Computed values

SnRbF$_3$ in P31c by r2SCAN → V/N 24.6 Å3/atom; vs lab value: SnRbF3 (P21/c): volume = 20.64 Å³/atom (296 K, diffraction)
PdLaSi$_3$ in I4mm by r2SCAN → D$_{calc}$ 5.95 g/cm^3, energy above the convex hull of competing phases 5 meV atom⁻¹, E$_{coh}$ per atom 5.13 eV per atom, total DOS at the Fermi energy 0.25 per eV per atom